crystal	space group	system	method	result	observed
Si4Sn3Ge	P-43m	-	r2SCAN meta-GGA	shear modulus (VRH average) 46.03 GPa; aggregate Young's modulus Y (VRH) 112.5 GPa; energy of mixing ΔE$_{mix}$ (reference states: SiSn and SiGe, both in space group F$\bar{4}$3m) 27.30 meV per atom; Poisson's ratio (Hill) 0.222; estimated Vickers hardness (empirical correlation) 6.950 GPa; polycrystalline longitudinal sound velocity 5.426 km s⁻¹	-
Li1 Na1 Nb1 O6 Ta1	R3, rhombohedral	-	SevenNet-0 (machine-learned potential)	compression modulus 92 GPa	-
rhombohedral Bi (11$\bar{2}$0) surface	-	11.5 Å thick	DFT (PBE)	surface energy per unit area 0.35 J/m^2	Bi (phase not stated): mean surface energy 0.55 J/m² (523 K, approximate value)
Cu1 Hf2 Na1 Se5	Cmcm, orthorhombic	-	MACE-MPA-0+D3(BJ) (machine-learned potential)	V/N 22.2 Å³ per atom	volume 23.10 Å³/atom (diffraction)
Ge1 Si1 W1 (010) surface	Cmcm, orthorhombic	12.1 Å thick	r²SCAN+rVV10	WF 4.45 eV	-
Cr1 O2	-	thin (001)-oriented layer, around 7 Å in thickness	r²SCAN+rVV10	net magnetization 0.67 μB/atom	-
Ga1 In1 S2	P6$_{3}$mc, hexagonal	substitutional Co impurity at the In site (Co$_\text{In}$), sublattice concentration 1/8	DFT-LDA	calculated HOMO-LUMO gap 0.000 eV	-
Pb3 Se2 Sn1 Te2 (100) surface	C2/m, monoclinic	14.4 Å thick	vdW-DF-C09	ionization potential 3.93 eV	-